We ran DFT-PBE on CaBeAsH [P3m1] and found that its mean atomic volume is 15 Å3/atom.
When MgMn(HF$_{2}$)$_{2}$F$_{2}$ [P2$_{1}$/c] is calculated with r2SCAN+U, the mean atomic volume is 12 Å3/atom.
We ran DFT-r2SCAN on Cs$_{2}$Fe$_{2}$O$_{3}$Se [R$\bar{3}$c] and found that its mean atomic volume is 23 Å3/atom.
We ran DFT-r2SCAN on MgTa$_{3}$C$_{4}$ [R$\bar{3}$m] and found that its magnetic moment is 0.0 Bohr magnetons per atom.
We ran DFT-r2SCAN on LuVNi2Sb2 [I-42d] and found that its density is 8.70 g/cm^3, its energy relative to the most stable decomposition products is 65 meV atom⁻¹, its atomisation energy per atom is 4.44 eV/atom and its DOS at the Fermi level is 0.46 per eV per atom.
When TlBi$_{2}$O$_{6}$ [P$\bar{3}$1m] is calculated with DFT-r2SCAN, the E$_{f}$ is -0.8 eV/atom.
We ran DFT-r2SCAN on YbPdAl$_{2}$ [Cmcm] (spin-unpolarized) and found that its density is 7.29 g/cm^3, its atomisation energy per atom is 4.09 eV/atom and its DOS at the Fermi level is 0.824 per eV per atom.
When Zr3FeOs5 [R-3m] is calculated with DFT-PBE, the largest atomic magnetic moment is 1.87 μ_B, the magnetisation μ$_{0M}$ is 0.00 T, the magnitude of the spin polarization at the Fermi level is 0.0 % and the E(lowest non-FM order) − E(FM) is -1 meV per magnetic atom.
We ran DD-r2SCANH with spin-orbit coupling on sulvanite-type Cu$_{3}$TaS$_{4}$ [P$\bar{4}$3m] and found that its theoretical bandgap is 3.1 eV. As measured, Cu3TaS4 (P-43m) has an optical gap of 2.7 eV (at an unstated temperature, by optical absorption).
We ran r2SCAN+rVV10 on ThTeCl$_{2}$ [C2/m] and found that its E$_{f}$ is -2.1 eV/atom.
When Y2Ir7 [R-3m] is calculated with DFT-r2SCAN, the shear modulus is 88 GPa and the tensile modulus is 234 GPa.
When LiBe(SO$_{4}$)F [Cc] is calculated with DFT-HSE06, the mean atomic volume is 12 Å3/atom.